{"formula": "Cu16In8Al8GeS31", "sg": "P1, No. 1", "xc": "r2SCANh", "volume per atom [Å³/atom]": 20}
{"formula": "BeAl2O4 (beryllium aluminate)", "sg": "Fd-3m, No. 227", "experiment": "BeAl2O4 (Pnma): volume 8.16 Å³/atom (diffraction)", "xc": "HSEsol", "volume per atom [Å³/atom]": 8}
{"formula": "cobalt chromium nitride (Co2CrN3)", "sg": "Imm2, No. 44", "xc": "r2SCAN", "volume per atom [Å³/atom]": 10}
{"formula": "Al2SiC", "sg": "R-3m, No. 166", "xc": "r2SCAN", "volume per atom [Å³/atom]": 13}